When a two-dimensional (2D) nanosheet of Ga2SeS is calculated with r2SCAN, the theoretical E_gap is 2.66 eV. We ran HSE06@PBE on GaAs (gallium arsenide) (R-3m) and found that its theoretical E_gap is 0.76 eV. Experiment gives GaAs (phase not stated) a band gap of 1.42 eV (crystalline material). We ran B3LYP on CuAu-ordered InGaP2 and found that its theoretical E_gap is 1.87 eV. Measurements on InGaP2 (alloy, F-43m) find a band gap of 1.9 eV (295 K). We ran PBE on a two-dimensional (2D) nanosheet of SnGeSe2 (+2.4% biaxial strain in its plane) and found that its theoretical E_gap is 1.33 eV. We ran LDA on GeSi5 (P3m1) (at 1 GPa) and found that its theoretical E_gap is 0.58 eV. When Na2TiCl6 (sodium hexachlorotitanate) (Fm-3m) is calculated with HSE06, the theoretical E_gap is 3.31 eV. When Au2WS4 (P-42m) (+3% uniaxial strain along [110]) is calculated with GW (G0W0@PBEsol), the theoretical E_gap is 1.26 eV. We ran PBE on Hf3ZrNb2N6 (P3m1) (-3% biaxial strain in the (0001) plane, other dimensions held) and found that its theoretical E_gap is 0.00 eV.